According to GGA-PBE, NbCoAl (Amm2) has a lattice constant a of 7.968 Å, a lattice constant b of 5.033 Å and a lattice constant c of 8.473 Å. At the MACE-MPA-0 (machine-learned potential) level, YNbO4 (P-4m2) (at 8 GPa) shows a volume of 11 Å³ per atom. Experimentally, YNbO4 (C2/c) at ambient pressure has a volume of 12.22 Å³/atom (diffraction).